Simulation summary

YZr<sub>2</sub>Zn<sub>9</sub> in No. 166
functional: r2SCAN
calculated bandgap: 0.0 eV

hexagonal ZrO in P-62m, (10-10) surface, 16.7 Å film
functional: optB86b-vdW
near-Fermi-level density of states (DOS, window half-width ≈ 0.2 eV): 0.380 states/eV per atom

ScBi<sub>2</sub>SbTe<sub>6</sub> in No. 6
functional: r²SCAN+rVV10
harmonic average of the effective mass of holes over crystal directions: 0.226 m0

Y<sub>2</sub>ZrP<sub>3</sub> in No. 139
functional: PBEsol
atomic volume: 20 Å^3/atom

Ti<sub>6</sub>Ta<sub>2</sub>Mo in No. 147, (0001) face, 5.6-Å-thick slab
functional: PBEsol
remark: doubtful: the cells may differ in a second way, such as a distortion that only some of them made, so their differences needn't come from the stated change
average nearest-neighbor distance: 2.586 Å
minimum distance between any two atoms: 2.477 Å

Sc<sub>2</sub>SbS in No. 166, (10-10) face, 9.9-Å-thick slab
functional: HSE06
work function Φ: 3.9 eV

Fe<sub>3</sub>B<sub>2</sub> in No. 127, nickel on the iron site (Ni<sub>Fe</sub>) (4-fold site), 1/24 substitution
functional: PET-OMat-S (machine-learned potential)
substitution energy: 0.0 eV

MgGa2SnN4 in I-42m, In substituting for Sn, 1 in 4
functional: r2SCAN
lattice constant a: 4.627 Å
cell parameter along the c axis: 9.453 Å
mean distance between the dopant and its 4 nearest neighbours: 2.136 Å
change in average atomic volume: 0.357 %

Y<sub>2</sub>Sc<sub>3</sub>AlN<sub>6</sub> in No. 6
functional: HSE06
calculated largest energy gap near the Fermi level: 1.096 eV
calculated HOMO-LUMO energy gap ΔE<sub>HL</sub>: 1.096 eV

D03 Fe<sub>3</sub>Ga, indium on the iron site (In<sub>Fe</sub>) (next to 4 Fe and 4 Ga), 1/24 substitution
functional: r2SCAN
near-Fermi-level density of states (DOS, window half-width ≈ 0.4 eV): 0.664 states/eV per atom
spin polarisation in the vicinity of the Fermi level: -50.37 %
net μ<sub>spin</sub> per cell: 58.6 μ_B
highest spin moment of any atom: 2.742 μ_B

AgGeSiP<sub>3</sub> in No. 8, (010) face, 7.5-Å-thick slab
functional: HSE06
conduction band minimum below the vacuum level: 4.9 eV

Zr<sub>3</sub>TiS<sub>8</sub>, 2D form
functional: HSE06
calculated largest energy gap near the Fermi level: 1.588 eV
calculated HOMO-LUMO energy gap ΔE<sub>HL</sub>: 1.588 eV

eta2-AlCu, indium on the copper site (In<sub>Cu</sub>) (site 3 of 3), 1/15 substitution
functional: PBEsol
near-Fermi-level density of states (DOS, window half-width ≈ 0.4 eV): 0.237 states/eV per atom

PbCdBr<sub>2</sub>I<sub>2</sub> in No. 12, 2D form, 2 layers thick
functional: PBEsol+D3(BJ)
valence band maximum below the vacuum level: 6.3 eV

CaMgYZn in P4mm, (110) surface, 12.6 Å film
functional: LDA
remark: doubtful: it includes the strain energy of another functional's geometry
E<sub>surf</sub>: 0.9 J/m^2

CsNaPH in No. 156, calcium on the sodium site (Ca<sub>Na</sub>), 1/9 substitution
functional: PBEsol+D3(BJ)
remark: doubtful: it includes the strain energy of another functional's geometry
substitution energy: 0.1 eV

CsB<sub>3</sub>H<sub>8</sub> in No. 63, silicon on the boron site (Si<sub>B</sub>) (5-fold site), 1/18 substitution
functional: r2SCAN
net μ<sub>spin</sub> per cell: 1 μ_B
highest spin moment of any atom: 0.062 μ_B

BaAg<sub>4</sub>As<sub>2</sub> in No. 136, sulfur on the arsenic site (S<sub>As</sub>), 1/8 substitution
functional: MGGAC
near-Fermi-level density of states (DOS, window half-width ≈ 0.4 eV): 0.171 states/eV per atom

Cu<sub>2</sub>CdSiSe<sub>3</sub>Te in No. 8
functional: HSE06
lattice constant a: 8.318 Å
b-axis lattice constant: 8.247 Å
cell parameter along the c axis: 6.925 Å
density ρ: 5.457 g/cc
average nearest-neighbor distance: 2.409 Å
∠(a, c) of the conventional cell: 125.9 °

SrZnCl<sub>4</sub> in No. 88, (001) face, 7.1-Å-thick slab
functional: r2SCAN
conduction band minimum below the vacuum level: 2.6 eV

Pt7Cu2 in P-31m, Li substituting for Cu, 1 in 6
functional: PBEsol
substitution energy: -1.1 eV

Fe8Al7Pt in Fd-3m, far pair
functional: PBEsol
remark: doubtful
near-Fermi-level density of states (DOS, window half-width ≈ 0.4 eV): 1.163 states/eV per atom
spin polarisation in the vicinity of the Fermi level: -38.23 %
net μ<sub>spin</sub> per cell: 8.7 μ_B
highest spin moment of any atom: 1.226 μ_B

Ta<sub>5</sub>Pt in No. 12, (100) face, 14.4-Å-thick slab
functional: HSE06
remark: doubtful: it includes the strain energy of another functional's geometry
E<sub>surf</sub>: 3.7 J/m^2

Ga<sub>3</sub>Al<sub>5</sub>P<sub>4</sub>As<sub>4</sub> in No. 160, neutral arsenic vacancy (V<sub>As</sub>) (next to 4 Al), supercell size: 48 atoms, reference: pure elements
functional: SevenNet-0 (machine-learned potential)
formation energy E<sub>f</sub>: 3.2 eV

GeSi<sub>2</sub> in No. 53, cobalt on the silicon site (Co<sub>Si</sub>) (next to 4 Si), 1/16 substitution
functional: r2SCAN
remark: doubtful
net μ<sub>spin</sub> per cell: 0.110 μ_B
highest spin moment of any atom: 0.117 μ_B

GdTe<sub>3</sub> in No. 63, 2D form, 2 layers thick
functional: r²SCAN+D3(BJ)
work function Φ: 5.1 eV

CuAl<sub>3</sub>As<sub>2</sub>Se<sub>2</sub> in No. 115
functional: PBEsol
calculated largest energy gap near the Fermi level: 0.927 eV
calculated HOMO-LUMO energy gap ΔE<sub>HL</sub>: 0.927 eV

VOCl in Pmmn
functional: HSE06
highest spin moment of any atom: 1.879 μ_B
lab value: ordered moment 1.3 μB (for V, 2 K, neutron powder diffraction)

HfZr<sub>2</sub>Ag in No. 123, (110) face, 6.7-Å-thick slab
functional: r2SCAN
work function Φ: 3.9 eV

Cu<sub>2</sub>CdSnTe<sub>4</sub> in No. 121, iron on the copper site (Fe<sub>Cu</sub>), doped with 12.5% iron
functional: PBEsol
remark: doubtful: the moment doesn't fit the electron count, so bands are partly filled on this k-mesh
net μ<sub>spin</sub> per cell: 3.304 μ_B
highest spin moment of any atom: 2.829 μ_B

CaB2C2 in I4/mcm
functional: r2SCAN
lattice constant a: 5.345 Å
cell parameter along the c axis: 7.392 Å
lab value: a = 5.373, c = 7.415 Å (X-ray powder diffraction)

Hf<sub>4</sub>FeSi in No. 124, (101) face, 6.1-Å-thick slab
functional: GAM
work function Φ: 3.6 eV